{"compound": "GaHSnSr", "space_group": "P3m1, #156", "system": "[0001] axis strained uniaxially by +1.5%", "method": "HSE06@PBE", "calculated smallest direct gap [eV]": 1.117}
{"compound": "Al3NP2", "space_group": "P3m1, #156", "system": "(11-20)-plane biaxial strain: -0.8%", "method": "r²SCAN", "calculated smallest direct gap [eV]": 0.596}
{"compound": "L10 PtZn", "system": "under 2.5 GPa pressure", "method": "LDA", "density of states within about 0.2 eV of the Fermi level [states/eV per atom]": 0.206, "mean Fermi velocity [10⁵ m/s]": 11.63}
{"compound": "Al2CuTi", "space_group": "P4/mmm, #123", "method": "r²SCAN", "energy of formation [eV/atom]": -0.37}
{"compound": "full-Heusler GeLiPd2", "method": "PBEsol", "volume [Å³/atom]": 13.4}
{"compound": "KLiTe", "space_group": "P4/nmm, #129", "method": "LDA", "calculated smallest direct gap [eV]": 2.566}
{"compound": "CSTi2 MAX phase", "system": "under 2.5 GPa pressure", "method": "PBEsol", "resistivity from phonons at 300 K (in the basal plane) [μΩ cm]": 13.24, "resistivity from phonons at 300 K (along c) [μΩ cm]": 16.01, "electron-phonon coupling constant λ": 0.112, "electrons' mean free path at 300 K [nm]": 21.35, "experiment": "CSTi2 (211 MAX phase, P63/mmc) at ambient pressure: resistivity = 52 μΩ cm (300 K); CSTi2 (MAX phase, P63/mmc) at ambient pressure: resistivity = 52 μΩ cm (300 K, residual resistivity ratio 2.3)"}
{"compound": "CdSe", "space_group": "Fm-3m", "method": "MACE-MPA-0 (machine-learned potential)", "energy of formation [eV/atom]": -0.49, "experiment": "CdSe (α, P63mc): formation enthalpy = -141.9 kJ/mol (298.15 K, from vapour pressure at 813-1013 K, Knudsen effusion)"}
{"compound": "Al3W2", "space_group": "I4/mmm, #139", "method": "LDA", "elastic constant C33 [GPa]": 304.9, "elastic constant C44 [GPa]": 112.4, "Poisson's ratio (Hill average)": 0.324}
{"compound": "B1 magnesium selenide", "system": "[110] axis strained uniaxially by +1.5%", "method": "r²SCAN", "volume [Å³/atom]": 20.6}
{"compound": "CsCl-type cobalt aluminide", "system": "[110] axis strained uniaxially by +0.75%", "method": "r²SCAN", "lowest optical phonon at the zone centre (negative if imaginary) [cm⁻¹]": 339.4}
{"compound": "rock salt tantalum carbide", "method": "PBEsol", "density of states within about 0.2 eV of the Fermi level [states/eV per atom]": 0.314, "mean Fermi velocity [10⁵ m/s]": 9.614}
{"compound": "AlIn2N3", "space_group": "P-3m1, #164", "method": "MACE-MPA-0 (machine-learned potential)", "volume [Å³/atom]": 11.5}
{"compound": "PbSnTe2", "space_group": "R-3m", "method": "PBEsol", "shear modulus (Hill average) [GPa]": 29.36, "Young's modulus (Hill average) [GPa]": 72.59, "elastic constant C11 [GPa]": 83.48, "elastic constant C12 [GPa]": 18.73, "elastic constant C13 [GPa]": 35.06}
{"compound": "2H-aluminum nitride", "method": "PBEsol", "shear modulus (Hill average) [GPa]": 120.2, "Young's modulus (Hill average) [GPa]": 300.8, "elastic constant C11 [GPa]": 380.9, "elastic constant C12 [GPa]": 136.3, "elastic constant C13 [GPa]": 106.1, "experiment": "shear modulus = 137 GPa (ceramic, 298 K), Young's modulus = 310 GPa (hexagonal), C11 = 410 GPa, C12 = 149 GPa, C13 = 100 GPa (wurtzite, 300 K)"}
{"compound": "rock salt titanium nitride", "system": "under 3 GPa pressure", "method": "PBEsol", "phonon-limited resistivity at 300 K [μΩ cm]": 13.5, "experiment": "TiN (Fm-3m) at ambient pressure: resistivity = 21.7 μΩ cm (bulk)"}
{"compound": "rock salt lithium iodide", "method": "PBEsol", "lattice constant a [Å]": 5.901, "density [g/cm³]": 4.327, "mean distance to the nearest neighbour [Å]": 2.950, "shortest distance from Li to another atom [Å]": 2.950, "experiment": "a = 6 Å (rock salt, X-ray diffraction), density = 4.06 g/cm³ (298 K)"}
{"compound": "AlBAs2", "space_group": "P-4m2", "system": "-1% biaxial strain in the (001) plane", "method": "r²SCAN", "volume [Å³/atom]": 17.9}
{"compound": "β-silicon carbide", "system": "under 4 GPa pressure", "method": "PBE", "remark": "without LO-TO splitting", "top optical phonon [cm-1]": 791, "experiment": "SiC (3C (zinc blende), F-43m) at ambient pressure: highest zone-centre phonon = 797.5 cm⁻¹ (292 K, FTIR reflectance)"}
{"compound": "zinc blende gallium phosphide", "space_group": "F-43m, #216", "system": "under 2 GPa pressure", "method": "HSE06@PBE", "calculated smallest direct gap [eV]": 2.996, "experiment": "GaP (F-43m) at ambient pressure: smallest direct gap = 2.78 eV (E0 end point of the alloy series)"}
{"compound": "c-boron arsenide", "system": "-2.25% strain along the [110] axis, no transverse cell relaxation", "method": "PBE", "calculated band gap [eV]": 0.96, "experiment": "unstrained BAs (cubic (zinc blende), F-43m): band gap = 1.82 eV (single crystal, 300 K, UV-visible absorption)"}
{"compound": "NbMoN2", "space_group": "Imm2", "method": "PBEsol", "density [g/cm³]": 8.775, "mean distance to the nearest neighbour [Å]": 2.180, "lattice constant a [Å]": 2.899, "lattice constant b [Å]": 5.662, "lattice constant c [Å]": 5.000, "mean distance from the Nb site to its 6 nearest neighbours [Å]": 2.189}
{"compound": "CMoW", "space_group": "P3m1, #156", "method": "PBEsol", "volume [Å³/atom]": 12.3}
{"compound": "calcite-type magnesium carbonate", "system": "(0001)-plane biaxial strain: +0.5%", "method": "PBEsol", "calculated band gap [eV]": 4.98}